With DFT (PBEsol), we obtain for W3Tc (Pm-3n) a calculated electronic band gap of 0.0 eV. Calculations on a two-dimensional structure of GeSb2Te4 (uniaxial strain of -0.5% in the sheet plane, transverse to the shortest primitive vector) with DFT (PBEsol) (remark: doubtful) yield a conduction band minimum below the vacuum level of 4.1 eV. Calculations on a sheet of TaWSe4 with r2SCAN meta-GGA yield a work function Φ of 5.5 eV. With SCAN, we obtain for Pd2Ag7Cu3Sn4 (Pm) (-2.4% uniaxial strain along [001]) a mean density of states in a window of roughly ±0.4 eV centred on E_F of 0.296 states/eV per atom. With optB88-vdW, we obtain for Ti2HfCN2 (No. 156) (remark: doubtful: it includes the strain energy of another functional's geometry) an enthalpy of formation of -1.8 eV/atom. With r2SCAN meta-GGA, we obtain for ordered PdTe0.5Se1.5 (No. 4) a mean density of states in a window of roughly ±0.4 eV centred on E_F of 0.552 states/eV per atom. With PBE+D3(BJ), we obtain for ordered Al0.5In0.5N (No. 38) an average volume per atom of 14 Å³ per atom. Calculations on Sc2GeHfO7 (No. 8) with r2SCAN meta-GGA yield a directional harmonic mean hole mass ⟨1/m_h*⟩⁻¹ of 3.122 m_e. Calculations on AlN (F-43m) (+1.5% uniaxial strain along [111]) with PBE+D4 yield a static relative permittivity of 8. Experimentally, AlN (F-43m) has a static permittivity of 8.07 (film, from the ellipsometric dielectric function). With DFT (PBEsol), we obtain for Ni9Fe2Mn (No. 65) (+1.5% (100) biaxial strain) a largest Ni–ligand distance in the first coordination shell of 2.549 Å and an out-of-plane strain normal to (100) of -0.955 %. With r2SCAN meta-GGA, we obtain for RbAu3S2 (C2/m) (-2.25% uniaxial strain along [010]) (remark: doubtful) a CBM effective mass of 0.41 m_e. Calculations on PbGaCu6 (No. 25) with DFT (PBEsol) yield an average volume per atom of 14 Å³ per atom.